First-principles data

- Cs2PrSmSe4 in #10: r²SCAN+rVV10 E(VB) − E(VB−1) 0.00 eV
- Co13Rh3 in #187: DFT-r2SCAN formation enthalpy 0.01 eV per atom
- Ca2CoGa3 in #194: DFT-r2SCAN mean Bader atomic volume of calcium 13.9 Å^3, mean Bader atomic volume of cobalt 18.4 Å^3, mean Bader atomic volume of gallium 22.1 Å^3
- AcRhTeO6 in #149: DFT-r2SCAN in-plane (ab) hole effective mass 6.8 m_0, effective mass of holes in the c direction 8.2 m_0
- KBeTiS3 in #63: DFT-r2SCAN volume 20.2 Å3/atom
- Er3Cu4Si4 in #71: DFT-r2SCAN R(450 nm) 47 %, R(550 nm) 45 %, R(633 nm) 50 %, R(650 nm) 50 %
- PtSeO3 in #11: r²SCAN+rVV10 distance to the convex hull 79 meV/atom, energy of cohesion 4.10 eV per atom, ρ_calc 7.35 g cm⁻³, formation energy per atom including spin-orbit coupling -0.615 eV per atom
- La2Rh2Zn in #15: DFT-r2SCAN abs. cross section per particle volume (small sphere in water, 400–700 nm) 13 μm²/μm³, abs. cross section per particle volume (small sphere in water, 700–1350 nm) 5.6 μm²/μm³
- La2Zn3Ga4Al in #115: DFT-r2SCAN lanthanum 5d occupation number per atom 2.4, La 5d-band center vs. E_F (occupied states) -2.41 eV, lanthanum 4f occupation number per atom 0.2, La 4f-band center vs. E_F (occupied states) -1.62 eV, zinc 3d occupation number per atom 9.9, Zn 3d-band center vs. E_F (occupied states) -7.69 eV
- Ba3Pd2As4 in #12: r²SCAN+rVV10 ρλ along the worst axis 104 ×10⁻¹⁶ Ω m²
- Ba5Ag4Zn in P4/mmm: DFT-r2SCAN C11 41.0 GPa, C12 17.0 GPa, C13 17.2 GPa, C33 41.0 GPa, C44 12.2 GPa, C66 13.5 GPa
- C15H13Cl2N3O5 in #9: r²SCAN+rVV10 formation enthalpy -0.24 eV per atom
- Ba2HgTe2F2 in #115: r²SCAN+SOC valence-band spin splitting 9 meV, valence-band spin-splitting constant 0.30 eV Å, CB spin splitting 8 meV, spin-splitting coefficient α_CB 0.29 eV Å
- LaYGeSe in #160: r²SCAN+rVV10 interband ε_2 at 0.5 eV 15, interband ε_2 at 0.75 eV 15, interband ε_2 at 1 eV 13, interband ε_2 at 1.25 eV 12, interband ε_2 at 1.5 eV 12, interband ε_2 at 2 eV 8.2
- TaW6Mo5 in Immm: DFT-r2SCAN volume 15.9 Å3/atom
- Ca2YSbO6 in R-3: DFT-r2SCAN modulus of rigidity 77.0 GPa, elastic modulus 196 GPa, Poisson's ratio ν 0.27, ρ_calc 4.80 g cm⁻³, bulk modulus −V(∂P/∂V) 140 GPa, universal elastic anisotropy index 0.27
- SO2 in #41: r²SCAN+rVV10 average partial charge on sulfur by Bader partitioning 2.51 e, average partial charge on oxygen by Bader partitioning -1.25 e
- Ni17Ge4Se4 in #99: r²SCAN+rVV10 total magnetic moment per atom 0.01 Bohr magnetons per atom
- BiRuF6 in #148: DFT-r2SCAN splitting between the top valence band and the next same-spin band 0.00 eV
- BiAuSe in P3m1: r²SCAN+rVV10 hyperbolic bandwidth 0.00 eV, mean interband ε″ (800–2500 nm) 59
- CsNaHgSe2 in Cmme: r²SCAN+rVV10 compression modulus 18 GPa
- IrGe in P63/mmc: DFT-r2SCAN R(450 nm) 48 %, R(550 nm) 61 %, R(633 nm) 63 %, R(650 nm) 63 %
- WRh4Pt4 in #1: DFT-r2SCAN tungsten 5d occupation number per atom 4.7, W 5d-band center vs. E_F (occupied states) -3.63 eV, rhodium 4d occupation number per atom 8.2, Rh 4d-band center vs. E_F (occupied states) -2.88 eV, platinum 5d occupation number per atom 8.8, Pt 5d-band center vs. E_F (occupied states) -3.93 eV
- monoclinic FeAsO4 in P21/c: DFT-HSE06 largest sphere-integrated Fe moment magnitude 3.94 Bohr magnetons, largest sphere-integrated O moment magnitude 0.12 Bohr magnetons; vs experimental value: ordered moment = 4.01 μB (for Fe, 4.2 K, time-of-flight neutron powder diffraction)